Simulation summary

Li2O (P42/mnm), -3.6% biaxial strain in the (110) plane / DFT (r2SCAN) / energy relative to the unstrained cell 17.34 meV/atom / mean in-plane stress, positive in tension -8.921 GPa
NbNaK₂O₄ (#82) / MVS (remark: doubtful) / hole mass (harmonic mean over directions) 4.591 m_e
YTa3Al8 (R3m) / MACE-MPA-0 (machine-learned potential) (remark: without LO-TO splitting) / top optical phonon 498 cm⁻¹
half-Heusler PdYSb (#216) / PET-OMAD-S+D3(BJ) (machine-learned potential) / volume 22 Å³ per atom
Cu₂CoSrO₄ (#123) / DFT-PBEsol / density of states within about 0.2 eV of the Fermi level 0.714 states/eV per atom / spin polarisation near the Fermi level -77.44 % / largest spin moment on one atom 1.278 μB
Hg₃Ti₂Hf (#123) / DFT-PBEsol / lowest optical phonon at the zone centre (negative if imaginary) 58.88 cm⁻¹
C49 TiSi₂ / DFT-PBEsol / volume 14 Å³ per atom [experiment: TiSi2 (Fddd): volume 14.14 Å³/atom (diffraction)]
K₂SeI₄ (#139) / DFT-PBEsol / mean electron mass 0.42 electron masses